When Ir2ZnGa in P4/mmm (on the lattice of Ir2ZnAl) is calculated with rev-vdW-DF2, the calculated energy band gap is 0.0 eV.

Experimentally, MgTe (P63mc) has a volume of 33.00 Å³/atom (diffraction). We ran LDA on MgTe in R3m and found that its mean atomic volume is 33 Å³/atom.